Q: What does optB86b-vdW give for WO2I2 in I4/mmm?
A: The computed E_gap is 0.00 eV.

Task: estimate the DD-RSH-CAM with spin-orbit coupling result for Al2CaAs2 in P6_3/mmc.
Answer: computed E_gap 0.82 eV

Q: What does HSE06 give for InLaO3 in R3c?
A: The computed E_gap is 4.38 eV.

Experiment gives CaZn2Sb2 (P-3m1) a band gap of 0.26 eV (polycrystal, thermal gap from the Seebeck maximum).
Task: estimate the r²SCAN+rVV10 result for CaZn2Sb2 in P-3m1.
Answer: computed E_gap 0.15 eV

Q: What does r2SCAN give for PtNaB in P6_3/mmc?
A: The computed E_gap is 0.00 eV.

Q: What does HSE06 give for YbRbBr3 in Pnma?
A: The computed E_gap is 3.00 eV.

Task: estimate the DD-r²SCANH with spin-orbit coupling result for SnZr3O8 in P2.
Answer: computed E_gap 6.13 eV

Task: estimate the DD-r²SCANH with spin-orbit coupling result for In2AsSeBr in Pmn2_1.
Answer: computed E_gap 1.93 eV

Q: What does HSE06 give for Zn2SCl2 in I-4m2?
A: The computed E_gap is 4.45 eV.

Task: estimate the r2SCAN result for Ti2Ba2SiO8 in Cm.
Answer: computed E_gap 4.27 eV

Task: estimate the r²SCAN+rVV10 result for PON in I212121.
Answer: computed E_gap 5.71 eV

Q: What does r2SCAN give for Pb2SO4F2 in C2/c?
A: The computed E_gap is 4.25 eV.

Task: estimate the r2SCAN result for Bi4Ti3Ba in Fmmm.
Answer: computed E_gap 0.00 eV

Q: What does HSE06 give for SrLiP in P6_3/mmc?
A: The computed E_gap is 2.08 eV.

Measurements on SrBi2Ta2O9 (Cmc21) find a band gap of 3.94 eV (photoconductivity).
Task: estimate the HSE06 result for SrBi2Ta2O9 in I4/mmm.
Answer: computed E_gap 3.59 eV

Q: What does HSE06 give for SmCrSe3 in Pnma (remark: 4f levels left out)?
A: The computed E_gap is 0.68 eV.